Band gap, by material and method

Ru7B3 (P63mc)
- calculated, PBEsol: 0.00 eV
- calculated, LDA: 0.00 eV
- calculated, WC: 0.00 eV
- calculated, r²SCAN: 0.00 eV
- calculated, PBE: 0.00 eV
- experiment: 0 eV (a metal, no gap)

K7NbAs4 (Pmn21)
- calculated, HSE06: 1.91 eV
- calculated, r²SCAN+rVV10: 1.58 eV
- experiment: 1.8 eV

CuScS2 (P3m1)
- calculated, PBE: 0.87 eV
- calculated, PBEsol: 0.76 eV
- calculated, GW (G0W0@r²SCAN): 1.72 eV
- calculated, GW (G0W0@PBEsol): 1.75 eV
- calculated, HSE06: 1.89 eV
- experiment: 1.8 eV (optical absorption)
- experiment: 2.05 eV (powder, diffuse reflection spectroscopy)

SbI3 (R-3)
- calculated, HSE06+D3: 2.56 eV
- calculated, PBE: 2.15 eV
- experiment: 2.3 eV
- experiment: 2.2 eV
- experiment: 2.1 eV (single crystal, 295 K, optical absorption)

NaYbS2 (R-3m)
- calculated, PBE: 0.00 eV
- calculated, HISS, on the r²SCAN structure: 2.93 eV
- calculated, LDA: 0.00 eV
- calculated, PBEsol: 0.00 eV
- calculated, PBE0: 3.02 eV
- experiment: 2.7 eV (optical absorption)

Mn2AlB2 MAB phase (Cmmm)
- calculated, PBEsol: 0.00 eV
- calculated, PBE: 0.00 eV
- calculated, r²SCAN: 0.00 eV
- calculated, MS2: 0.00 eV
- calculated, rVV10: 0.00 eV
- experiment: 0 eV (metallic, no gap)

monazite-type BiPO4 (P21/c)
- calculated, r²SCAN: 4.44 eV
- calculated, r²SCAN+rVV10: 4.44 eV
- calculated, HSE06: 5.33 eV
- calculated, DD-r²SCANH with spin-orbit coupling: 5.60 eV
- calculated, PBEsol: 3.81 eV
- experiment: 3.87 eV (powder, diffuse reflectance)
- experiment: 4.49 eV (powder, diffuse reflectance)

NdSF (P4/nmm)
- calculated, r²SCAN: 1.31 eV
- calculated, PBEsol: 0.30 eV
- calculated, r²SCAN0: 2.99 eV
- calculated, revM06: 3.55 eV
- calculated, HLE17: 0.21 eV
- experiment: 2.6 eV (optical gap, tetragonal, PbFCl type, diffuse reflectance)

Cs2SnS14 (P21/c)
- calculated, r²SCAN+rVV10: 1.78 eV
- calculated, HSE06: 2.43 eV
- experiment: 2.44 eV

Y3Si5ON9 (Pbcm)
- calculated, LDA: 2.37 eV
- calculated, optB88-vdW: 2.58 eV
- calculated, HSE06: 3.82 eV
- calculated, r²SCAN: 2.98 eV
- calculated, PBEsol: 2.53 eV
- experiment: 4.0 eV (powder)

MnSb2O4 (P42/mbc)
- calculated, r²SCAN: 1.29 eV
- calculated, HSE06: 2.62 eV
- calculated, r²SCAN+U: 1.89 eV
- experiment: 2.65 eV (optical band gap)

NiMoO4 (P2/c)
- calculated, r²SCAN+U+rVV10: 2.88 eV
- experiment: 1.7 eV (polycrystal, 295 K, optical reflectance edge)